C₆H₈B₂O₄ (space group #2), under biaxial strain of +1.2% in the (010) plane / HSE06+D3 / volume 9.0 Å³ per atom [measured: unstrained C6H8B2O4 (P-1): volume = 9.30 Å³/atom (293 K, diffraction)]
SrSbAsO₆ (space group #163) / r2SCAN meta-GGA / volume 13.5 Å³ per atom
Ag₄SnBi (space group #216) / HSE06 hybrid DFT / volume 21.4 Å³ per atom
MgHgGe₂P₄ (space group #82) / r2SCAN meta-GGA / volume 22.1 Å³ per atom
AgAl₄ (space group #166), -1.2% strain applied along the [11̄00] axis / r2SCAN meta-GGA / volume 16.1 Å³ per atom
Pb5Se7 (space group C2/m) / DFT (PBEsol) / volume 27.9 Å³ per atom
V₆PdPt (space group #200) / DFT (PBEsol) / volume 13.4 Å³ per atom
ZrMoGaC (space group #156) / r2SCAN+rVV10 / volume 14.8 Å³ per atom